DFT results

With SCAN, we obtain for cubic SbRb₃ a volume of 42.7 Å³/atom.
With SCAN, we obtain for antiperovskite ZnCNi₃ (+3% equibiaxial strain in (001)) a volume of 10.7 Å³/atom.
With MACE-MPA-0 (machine-learned potential), we obtain for GaAl5N3P3 [Cm] (+0.5% biaxial strain in the (001) plane) a volume of 15.1 Å³/atom.
With DFT-LDA, we obtain for tetragonal Sr₆PbSnO₂ [P4/mmm, no. 123] (uniaxial strain ∥ [100]: +1%) a volume of 25.8 Å³/atom.
Calculations on beta-NaFeO2-type LiGaS₂ with PET-OMAD-S+D3(BJ) (machine-learned potential) yield a volume of 19.0 Å³/atom. As measured, LiGaS2 (Pna21) has a volume of 19.90 Å³/atom (diffraction).
Calculations on trigonal Cd₃Hg₃Be₅ZnS₁₂ [P31m, no. 157] (-4.5% equibiaxial strain in (0001)) with MACE-MPA-0 (machine-learned potential) yield a volume of 19.2 Å³/atom.
Calculations on Mo3Ir [Pm-3n] (+0.75% biaxial strain in the (110) plane) with PET-OMat-S (machine-learned potential) yield a volume of 15.6 Å³/atom.
Calculations on trigonal ScAl₃N₄ [P3m1, no. 156] with DFT-LDA yield a volume of 11.0 Å³/atom.
Calculations on tetragonal BaAg₂GeS₄ [I4̄2m, no. 121] with DFT (PBEsol) yield a volume of 22.9 Å³/atom. In experiments on it, the volume is 23.36 Å³/atom (diffraction).
With SevenNet-l3i5 (machine-learned potential), we obtain for γ-Co₂Zn₁₁ a volume of 13.9 Å³/atom. In the lab, Co2Zn11 (I-43m) shows a volume of 13.86 Å³/atom (296 K, diffraction).
With DFT (PBEsol), we obtain for monoclinic Cd₂P₂O₇ [C2/m, no. 12] a volume of 12.6 Å³/atom. As measured, Cd2P2O7 (P-1) has a volume of 12.12 Å³/atom (292 K, diffraction).
With SevenNet-l3i5 (machine-learned potential), we obtain for orthorhombic Au₃PdCu₄Sn₄ [Amm2, no. 38] a volume of 18.4 Å³/atom.
With PBE+U, we obtain for triclinic Mn₂SbO₅ [P1̄, no. 2] a volume of 13.4 Å³/atom.
With PET-OMat-S (machine-learned potential), we obtain for rhombohedral AlGaZnO₄ [R3m, no. 160] (uniaxial strain ∥ [112̄0]: +3%) a volume of 10.8 Å³/atom.
Calculations on hexagonal Na₂SeO [P6̄m2, no. 187] (under an applied pressure of 2.5 GPa) with DFT (PBE) yield a volume of 18.2 Å³/atom.
Calculations on orthorhombic In₂AlAsSb₂ [Imm2, no. 44] (under an applied pressure of 1.5 GPa) with r2SCAN meta-GGA yield a volume of 29.9 Å³/atom.